In4AsP2Sb [I-42m, #121]
functional: GFN1-xTB (tight binding)
elastic constant C11: 74.69 GPa
elastic constant C12: 52.60 GPa
elastic constant C13: 51.51 GPa
elastic constant C33: 72.70 GPa
elastic constant C44: 0.22 GPa
highest zone-centre vibration of the computed cell: 321.6 cm⁻¹

CaCuF4 [I4/mcm, #140], neutral F-site vacancy, periodic cell with 24 atoms
functional: GGA-PBE
largest shift of a host atom: 0.366 Å

chalcopyrite AgGaSe2 [I-42d], (110) surface, 6.4 Å film
functional: HSE06@PBE
ionization energy: 6.44 eV

VCr2AlO6 [R3, #146], Ga-for-Al substitution, 1 in every 4 substituted
functional: GGA-PBE
remark: not the ground state
lattice constant a: 5.001 Å
lattice constant c: 13.59 Å
mean distance from the doped site to its 6 nearest neighbours: 2.016 Å
change in volume per atom: 0.867 %

WHfO4 [Pmn21, #31], (100) surface plane, 4.6-Å-thick slab
functional: r²SCAN
remark: doubtful: the gap is so narrow that the bands may be crossed or inverted
calculated smallest direct gap: 0.320 eV

Ta2NbN3 [P-6, #174], O-for-N substitution, 1 in every 18 substituted
functional: MACE-MPA-0 (machine-learned potential)
substitution energy: -1.16 eV

HfZr2Ti3NiAl2 [Amm2, #38]
functional: LDA
density of states within about 0.4 eV of the Fermi level: 1.056 states/eV per atom
energy of mixing from Hf3Ti3NiAl2 and Zr3Ti3NiAl2 in the Amm2 structure: 8.664 meV/atom

WMo2S6, neutral Mo-on-W antisite in a sheet, periodic cell with 36 atoms
functional: HSE06@PBE
electron affinity: 3.71 eV

rock-salt manganese monoxide [Fm-3m, #225], (001) surface plane, 13.3-Å-thick slab
functional: WC
remark: not the ground state
calculated band gap: 0.00 eV
experiment: bulk MnO (Fm-3m): band gap 3.7 eV

Nb2Mo3 [I4/mmm], (110) surface, 6.7 Å film
functional: GGA-PBEsol
surface energy: 2.99 J/m2

disodium chromate [Cmcm, #63], Cd-for-Na substitution (4-fold site), 1 in every 12 substituted
functional: LDA
calculated widest gap near the Fermi level: 2.359 eV
calculated gap between filled and empty levels: 0.284 eV

BaZnPF [P4/nmm, #129]
functional: GGA-PBE
lattice constant a: 4.180 Å
lattice constant c: 9.564 Å
density: 5.023 g/cm³
mean distance to the nearest neighbour: 2.583 Å
shortest distance between two atoms: 2.521 Å
experiment: a = 4.156 Å (powder)

InGa2Al2Sb5 [Imm2, #44]
functional: PET-OMAD-S+D3(BJ) (machine-learned potential)
formation energy: -0.03 eV/atom

HfTeS2 [P21/m], sheet, 1 layer
functional: RPBE
remark: doubtful
density of states within about 0.2 eV of the Fermi level: 0.127 states/eV per atom

Ca2CuO2Br2 [I4/mmm]
functional: r2SCAN+D3(BJ)
volume: 18.1 Å³/atom
experiment: volume 18.52 Å³/atom (diffraction)

CuMnSe2 [R-3m, #166], (11-20) surface plane, 5.6-Å-thick slab
functional: GGA-PBE
net magnetic moment: 1.02 μB/atom

BaC2N2S2 [C2/c], neutral N vacancy, 28-atom cell
functional: rSCAN
net spin moment of the cell: 1 μB
largest spin moment on one atom: 0.340 μB

CrTaO4 [Cmmm]
functional: PET-OMat-S (machine-learned potential)
shear modulus (Hill average): 90.66 GPa
Young's modulus (Hill average): 236.9 GPa
Poisson's ratio (Hill average): 0.306
longitudinal speed of sound in a polycrystal: 6.677 km/s
transverse speed of sound in a polycrystal: 3.529 km/s
elastic Debye temperature: 523.5 K
experiment: CrTaO4 (alloy, P42/mnm): shear modulus 107 GPa, Young's modulus 268 GPa

SnTiS4 [P-3m1, #164], vanadium-for-Ti substitution, 1 in every 4 substituted
functional: r2SCAN+D3(BJ)
substitution energy: 1.86 eV

cubic perovskite lanthanum aluminum oxide
functional: GGA-PBE
volume: 11.1 Å³/atom
experiment: volume 11.11 Å³/atom (diffraction)

Li2Mg3As2S [P4/mmm, #123], Si-for-As substitution, 1 in every 8 substituted
functional: AM05
density of states within about 0.4 eV of the Fermi level: 0.217 states/eV per atom

NiTeSe [P3m1, #156], Cl-for-Te substitution, 1 in every 9 substituted
functional: GGA-PBEsol
lattice constant a: 3.677 Å
lattice constant c: 4.914 Å
mean distance from the doped site to its 3 nearest neighbours: 2.400 Å
change in volume per atom: -0.729 %

SnSiO4 [Cmmm, #65], (010) surface plane, 6.5-Å-thick slab
functional: r²SCAN
ionization energy: 7.84 eV

bcc molybdenum
functional: LDA
lattice constant a: 3.115 Å
density: 10.54 g/cm³
mean distance to the nearest neighbour: 2.698 Å
shortest distance between two atoms: 2.698 Å
experiment: a = 3.146 Å (X-ray powder camera), density 10.2 g/cm³ (bc cubic, 293 K)